* GdAl2 (Fd-3m): r²SCAN elastic constant C33 177 GPa, elastic constant C44 66.4 GPa, elastic constant C66 66.4 GPa [measured: C44 64.61 GPa (4 K, measured elastic constants)]
* wurtzite CdSe (P63mc): SCAN volume 28.6 Å³ per atom [measured: volume 28.05 Å³/atom (diffraction)]
* monoclinic Na2In2GeSe6 (Cc, no. 9): vdW-DF3-opt2 lattice constant a 12.758 Å, lattice constant b 8.107 Å, lattice constant c 12.871 Å, cell angle β 109.09 degrees
* α-tin(II) selenide: r²SCAN0 volume 28.3 Å³ per atom [measured: SnSe (Fm-3m): volume 27.27 Å³/atom (diffraction)]
* chalcocyanite (copper sulphate): HSEsol electronic permittivity 3.03
* Ni3Sn4 (C2/m): LAK bulk modulus 94 GPa
* B2 RhGa: vdW-DF2 energy of formation -0.44 eV per atom [measured: formation enthalpy -146.4 kJ/mol (powder, high-temperature direct synthesis calorimetry)]
* β-Ag2Te (P21/c): PBE lattice constant a 8.021 Å, lattice constant b 4.528 Å, lattice constant c 9.142 Å, cell angle β 122.03 degrees [measured: a = 8.162, b = 4.467, c = 8.973 Å (monoclinic beta phase, P21/c setting, on the paper's own axes)]
* GdB6 (Pm-3m): vdW-DF2 spin moment of Gd 6.72 μB [measured: ordered moment 6.9 μB (for Gd, neutron diffraction)]
* hexagonal PbTaSe2 (P-6m2, no. 187): PBE0 energy of formation -0.78 eV per atom
* cubic trichromium silicide (Pm-3n, no. 223): HSEsol isotropic shear modulus 77.8 GPa, isotropic Young's modulus 187 GPa, isotropic Poisson's ratio 0.201 [measured: shear modulus 137 GPa, Young's modulus 350 GPa, Poisson's ratio 0.286]
* cubic LiCu3TiS4 (P-43m, no. 215): B3LYP volume 19.6 Å³ per atom